We ran PBEsol on KLiMoO4 in Cm and found that its volume per atom is 16.8 Å³ per atom.
We ran PET-OMat-S (machine-learned potential) on hcp Au (-0.8% (11$\bar{2}$0) biaxial strain) and found that its volume per atom is 17.9 Å³ per atom. As measured, unstrained Au (P63/mmc) has a volume of 17.77 Å³/atom (diffraction).
We ran PBEsol on Ga$_3$AsSb$_2$ in Cm, no. 8 (Cm ordering) and found that its volume per atom is 26.6 Å³ per atom.
We ran PBE on layered perovskite Li$_2$SrTa$_2$O$_7$ in I4/mmm, no. 139 (+1.5% [001] uniaxial strain) and found that its volume per atom is 12.3 Å³ per atom. Measurements on unstrained Li2SrTa2O7 (I4/mmm) find a volume of 11.83 Å³/atom (diffraction).
We ran LDA on WMoS$_4$ in P$\bar{6}$m2, no. 187 (+2.4% [0001] uniaxial strain) and found that its volume per atom is 17.4 Å³ per atom.
When Dy$_2$MnCu$_6$Zn$_3$ in P2/m, no. 10 is calculated with PBE, the volume per atom is 15.8 Å³ per atom.
When Si$_2$GeSn in Pmm2, no. 25 (-0.8% (001) biaxial strain) is calculated with PBEsol, the volume per atom is 24.1 Å³ per atom.
When Be$_2$LiZnAl$_2$ in Pm, no. 6 is calculated with PBE, the volume per atom is 14.8 Å³ per atom.
We ran PBE+U on YFeO$_3$ in Pm$\bar{3}$m, no. 221 (remark: doubtful) and found that its volume per atom is 11.8 Å³ per atom. When YFeO3 (Pnma) is measured, the volume is 11.19 Å³/atom (diffraction).
When NiAg$_2$In in P3m1, no. 156 (P = 8 GPa) is calculated with PET-OMat-S (machine-learned potential), the volume per atom is 16.2 Å³ per atom.
We ran PBEsol on InGa$_2$Al$_2$N$_5$ in R3m, no. 160 and found that its volume per atom is 11.8 Å³ per atom.
When Li$_2$CuN in P3m1, no. 156 is calculated with PBE, the volume per atom is 11.3 Å³ per atom.
When Li2CoOF3 in C2/m is calculated with PBE+U, the volume per atom is 10.4 Å³ per atom.
We ran PET-OMat-S+D3(BJ) (machine-learned potential) on In$_3$Al$_3$P$_4$As$_2$ in Cm, no. 8 and found that its volume per atom is 23.6 Å³ per atom.
We ran PET-OMat-S (machine-learned potential) on MgZrF$_6$ in Fm$\bar{3}$m, no. 225 and found that its volume per atom is 16.4 Å³ per atom.
When La3Ni4Si4 in Immm (+0.5% biaxial strain in the (001) plane) is calculated with PBEsol, the volume per atom is 18.0 Å³ per atom.